We ran SevenNet-l3i5 (machine-learned potential) on La2YAl3O9 (P-3m1) and found that its average volume per atom is 10.8 Å³ per atom.
We ran r2SCAN+rVV10 on tetragonal ZnSn3O4 (P4mm) and found that its average volume per atom is 17.0 Å³ per atom.
When monoclinic C5Si11 (Pm) is calculated with r2SCAN, the heat of formation is 0.53 eV atom⁻¹.
When monoclinic HfTiCN (Cm) (-0.75% uniaxial strain along [010]) is calculated with PET-OMAD-S (machine-learned potential), the average volume per atom is 10.7 Å³ per atom.
We ran r2SCAN on YPbPO (P4/mmm) and found that its density of states within about 0.2 eV of the Fermi energy is 0.174 states/eV per atom and its average electron speed at the Fermi level is 5.524 10⁵ m/s.
When tetragonal HgMgS2 (P4/mmm) is calculated with PBEsol, the average volume per atom is 19.2 Å³ per atom.
When trigonal Al4Ti8CN3 (P-3m1) is calculated with r2SCAN, the lattice constant a is 3.001 Å, the unit-cell edge length c is 27.26 Å, the crystallographic density Dx is 4.256 g/cc, the mean nearest-neighbour distance is 2.271 Å, the minimum first-shell distance around C is 2.089 Å and the maximum first-shell C–neighbour separation r_max is 2.089 Å.
When monoclinic W2InAgO8 (P2) is calculated with r2SCAN, the calculated direct gap Eg,dir is 1.571 eV. When W2InAgO8 (P2/c) is measured, the band gap is 3.12 eV (nanostructure, UV-vis diffuse reflectance).